Compound & Symmetry & Case & Theory & Remark & Result & expt. \\
\hline
BiAuF6 & Fm-3m & - & DFT (r2SCAN) & doubtful: a missing or small moment may come from starting with too little spin, or none & DOS near EF (about ±0.2 eV) 0.449 states/eV per atom & - \\
wurtzite CdTe & P63mc & - & r2SCAN+rVV10 & - & theoretical Eg 1.23 eV & CdTe (P63mc): band gap = 1.47 eV (film, UV-Vis absorption) \\
GeO2 & Fddd, #70 & - & hybrid DFT (HSE06) & - & volume per atom 10.3 A^3/atom & GeO2 (P42/mnm): volume = 9.20 Å³/atom (diffraction) \\
LaCuO3 & R-3c & +2.4% uniaxial strain along [0001] & DFT (r2SCAN) & - & volume per atom 11.6 A^3/atom & unstrained LaCuO3 (R-3c): volume = 11.54 Å³/atom (diffraction) \\
In4Ca2S5O3 & Cm, #8 & - & r2SCAN+D3(BJ)-ATM & doubtful: it includes the strain energy of another functional's geometry & ΔHf -1.59 eV atom⁻¹ & - \\
Cs2InScS4 & P-3m1 & - & PET-MAD-S 1.6 (machine-learned potential) & - & C44 22.36 GPa; VRH Poisson's ratio 0.286; polycrystalline longitudinal sound velocity 4.305 km s⁻¹; polycrystalline shear wave velocity 2.356 km s⁻¹; Debye temperature from elastic constants 262.6 K & - \\
Rb2CaZnF6 & Fm-3m & - & PET-MAD-S 1.6 (machine-learned potential) & - & lowest q = 0 optical phonon frequency ν_opt (minus sign if imaginary) 74.50 cm-1; mean κ_lat (T = 300 K) 2.049 W/(m·K); mean κ_lat of the monoisotopic crystal at room temperature 2.055 W/(m·K) & - \\
CuAg & Pmma, #51 & - & PET-OMAD-S (machine-learned potential) & - & lowest q = 0 optical phonon frequency ν_opt (minus sign if imaginary) 74.68 cm-1 & - \\
zinc-blende CdS & F-43m, #216 & shear strain of +2.25% between the [001] and [110] directions & DFT-PBEsol & - & strain energy per atom 1.025 meV/atom; shear stress 0.592 GPa & - \\
CaIrCuZn & R3m & - & hybrid DFT (HSE06) & - & ΔHf -0.22 eV atom⁻¹ & - \\
Sr3PdAl3Ge2 & P-62m & - & DFT (LDA) & - & volume per atom 21.7 A^3/atom & - \\
CuSr2 & I4/mcm, #140 & with the lattice vectors of Sr2Au & HISS & - & DOS near EF (about ±0.2 eV) 0.667 states/eV per atom & - \\